Calculated properties

We ran DFT-PBEsol on alpha-LiAlO2 (space group R-3m) (+1% uniaxial strain along [0001]) (remark: without LO-TO splitting) and found that its highest zone-center phonon is 713 cm⁻¹.

When TiSiC2 (space group Ima2) is calculated with PET-OMAD-S (machine-learned potential), the shear modulus (Hill average) is 69.78 GPa, the Young's modulus (Hill average) is 185.6 GPa, the highest zone-centre vibration of the computed cell is 750.3 cm⁻¹ and the energy relative to the R3m order is 14.67 meV/atom.

We ran DFT-PBE on CdMg3O4 (space group Cm) (+1.8% shear strain between [010] and [001]) and found that its energy relative to the unstrained cell is 0.492 meV/atom and its shear stress is 0.657 GPa.

When ScNbMnCo (space group P4mm) (on the lattice of ScVMnCo) is calculated with DFT (LDA), the mean Fermi velocity is 2.818 10⁵ m/s.

When NaLiS2 (space group P6_3/mmc) (+2.25% biaxial strain in the (0001) plane) is calculated with DFT-PBE, the lattice constant a is 4.275 Å, the lattice constant c is 10.41 Å, the density is 1.896 g/cm³, the mean distance to the nearest neighbour is 2.473 Å, the shortest distance from Li to its first shell of neighbours is 2.692 Å and the longest distance from Li to its first shell of neighbours is 2.692 Å.

When Cs2VCl3Br3 (space group R3m) (at 3 GPa) is calculated with DFT-PBEsol, the lattice constant a is 6.973 Å, the lattice constant c is 16.98 Å, the density is 4.618 g/cm³, the mean distance to the nearest neighbour is 2.605 Å and the mean distance from the V site to its 6 nearest neighbours is 2.370 Å.

We ran DFT-r2SCAN on Sr2HfNbO6 (space group I4/m) and found that its density of states within about 0.2 eV of the Fermi level is 0.263 states/eV per atom.

We ran DFT-PBE on InGaN2 (space group P3m1) (at 2 GPa) and found that its lattice constant a is 3.376 Å, its lattice constant c is 5.531 Å, its density is 6.465 g/cm³, its mean distance to the nearest neighbour is 2.007 Å, its shortest distance from In to its first shell of neighbours is 2.113 Å and its longest distance from In to its first shell of neighbours is 2.182 Å.

When a 2D sheet of PbGeCTe (+2% biaxial strain in its plane) is calculated with DFT-PBE, the mean distance to the nearest neighbour is 2.305 Å, the height between the outermost atoms is 5.696 Å, the shortest distance from Pb to its first shell of neighbours is 2.430 Å and the longest distance from Pb to its first shell of neighbours is 2.430 Å.

We ran DFT-r2SCAN on CdZnTe2 (space group Pmn2_1) (+2% biaxial strain in the (001) plane, other dimensions held) and found that its energy relative to the unstrained cell is 7.627 meV/atom and its mean in-plane stress, positive in tension is 1.944 GPa.

When TiZrO4 (space group R-3m) is calculated with LAK, the electron effective mass is 1.13 electron masses.

We ran PBE0@PBE on B2CS (space group R3m) (+2.4% biaxial strain in the (11-20) plane) and found that its calculated smallest direct gap is 4.467 eV.

We ran rev-vdW-DF2 on Ti2NbN3 (space group Immm) and found that its density of states within about 0.2 eV of the Fermi level is 0.424 states/eV per atom.

We ran MACE-MPA-0 (machine-learned potential) on PdPtNi2 (space group Cmmm) and found that its volume is 13.3 Å³ per atom.

We ran DFT-r2SCAN on a 2D sheet of Si3H (+1% biaxial strain in its plane) and found that its ionization energy is 4.86 eV.

When TaMnCoAl (space group F-43m) is calculated with DFT-r2SCAN, the hole mass (harmonic mean over directions) is 0.659 m_e.

We ran DFT-PBE on TaNbVC2 (space group R3m) (+2.25% uniaxial strain along [0001], other dimensions held) and found that its density of states within about 0.2 eV of the Fermi level is 0.424 states/eV per atom, its energy relative to the unstrained cell is 8.165 meV/atom and its uniaxial stress, positive in tension is 9.441 GPa.

When CsCu2Br3 (space group Cmcm) is calculated with DFT-r2SCAN, the volume is 29.4 Å³ per atom. In the lab, it shows a volume of 29.52 Å³/atom (diffraction).

When MoSSe (space group P-6m2) (P-6m2 order with 30% unlike pairs) is calculated with DFT (LDA) (remark: doubtful: it includes the strain energy of another functional's geometry), the energy relative to the P-6m2 order with 35% unlike pairs is 1.631 meV/atom.

We ran HSEsol on Al3AsSb2 (space group P3m1) and found that its calculated band gap is 0.90 eV.

When HfZr3O8 (space group C222) is calculated with DFT-PBEsol (remark: without LO-TO splitting), the highest zone-center phonon is 785 cm⁻¹.

When a sheet of GeSSe is calculated with DFT-PBE (remark: doubtful: the gap is so narrow that the bands may be crossed or inverted), the calculated band gap is 0.02 eV.

We ran PET-OMAD-S (machine-learned potential) on TaNbN2 (space group P-6m2) (-1% uniaxial strain along [0001]) and found that its energy relative to the unstrained cell is 1.945 meV/atom and its uniaxial stress, positive in tension is -6.072 GPa.

We ran PW91 on half-Heusler HfNiSi and found that its formation energy is -0.80 eV per atom.

We ran MACE-MPA-0 (machine-learned potential) on K2MgO2 (space group Immm) and found that its bulk modulus is 33 GPa.

When Au2Pb (space group Fd-3m) (+1.6% biaxial strain in the (001) plane, other dimensions held) is calculated with DFT-r2SCAN, the mean distance to the nearest neighbour is 3.027 Å, the shortest distance from Pb to its first shell of neighbours is 3.346 Å and the longest distance from Pb to its first shell of neighbours is 3.522 Å.

When Pt6TiSi2 (space group P-6) (-2% biaxial strain in the (0001) plane) is calculated with DFT-PBE, the density of states within about 0.2 eV of the Fermi level is 0.223 states/eV per atom, the energy relative to the unstrained cell is 6.488 meV/atom and the mean in-plane stress, positive in tension is -3.625 GPa.

We ran DFT-PBEsol on LiCuAsCl (space group Pmmn) and found that its formation energy is -0.71 eV per atom.

We ran MACE-MPA-0 (machine-learned potential) on ScAlO3 (space group C2/m) (-2% uniaxial strain along [010]) and found that its energy relative to the unstrained cell is 3.911 meV/atom and its uniaxial stress, positive in tension is -5.976 GPa.

When Fe2PtPd (space group Pmm2) (spins alternating (010) planes) is calculated with DFT-PBEsol, the density is 13.02 g/cm³ and the mean distance to the nearest neighbour is 2.563 Å.

When Mn3PtZn4 (space group Cmmm) is calculated with DFT (LDA), the magnetic moment is 1.08 μB per atom.

When NaReO4 (space group I4_1/a) is calculated with SevenNet-l3i5 (machine-learned potential), the bulk modulus is 24 GPa.